Computed values

| compound | symmetry | case | expt. | theory | remark | result |
|---|---|---|---|---|---|---|
| ordered SrZr0.5Ti0.5O3 | P4mm, no. 99 | - | - | LDA | doubtful: it includes the strain energy of another functional's geometry | formation energy -3.59 eV per atom |
| Co2ZrSi6 | P-3m1, no. 164 | (11-20) plane strained biaxially by +1% | - | PBE | - | volume 14.9 Å³ per atom |
| Mg3Sb2 (magnesium antimonide) | P-3m1, no. 164 | - | volume 26.18 Å³/atom (diffraction) | r²SCAN | - | volume 26.2 Å³ per atom |
| ScH3O3 | P63, no. 173 | constrained to the YH3O3 lattice | - | PBEsol | - | static dielectric constant 28.2 |
| Na3SI | Pm-3m, no. 221 | - | - | r²SCAN+D4 | - | formation energy -1.39 eV per atom |
| CsYHgSe3 | Cmcm, no. 63 | - | volume 30.65 Å³/atom (153 K, diffraction) | PET-OMat-S (machine-learned potential) | - | volume 32.9 Å³ per atom |
| InP | P63mc | on the lattice of InAs | InP (P63mc): band gap 1.42 eV (nanostructure, 300 K, photoluminescence) | TPSS | doubtful: the gap is so narrow that the bands may be crossed or inverted | calculated band gap 0.11 eV |
| YInAlGaO6 | R3, no. 146 | - | - | r²SCAN+D3(BJ)-ATM | - | electron effective mass 0.36 electron masses |
| K2Te (potassium telluride) | Fm-3m, no. 225 | at 4 GPa | - | PBE | - | calculated band gap 2.60 eV |
| Li4CuAsF3 | P6/mmm, no. 191 | - | - | PET-MAD-S 1.6 (machine-learned potential) | without LO-TO splitting | highest zone-center phonon 626 cm⁻¹ |
| PdPt3Ni4Si8 | Pm, no. 6 | at 20 GPa | - | RPBE | - | density of states within about 0.4 eV of the Fermi level 0.254 states/eV per atom |
| HfZrTaSe6 | - | sheet, both in-plane lattice constants changed by -0.75% | - | PBE | - | work function 4.96 eV |
| CdPTe3 | C2/m | +1.2% biaxial strain in the (001) plane | - | PBE+D3(BJ) | - | calculated smallest direct gap 0.593 eV |
| hexagonal close-packed rhodium | - | - | - | AM05 | - | mean Fermi velocity 3.901 10⁵ m/s |
| Y2Sc3N5 | C2/m | - | - | PET-MAD-S 1.6 (machine-learned potential) | without LO-TO splitting | highest zone-center phonon 615 cm⁻¹ |
| LaAgW2O8 (silver lanthanum tungstate) | C2/m, no. 12 | (001) plane strained biaxially by -2% | - | PBEsol | - | longest distance from O to its first shell of neighbours 2.117 Å; strain normal to the (001) plane 2.162 % |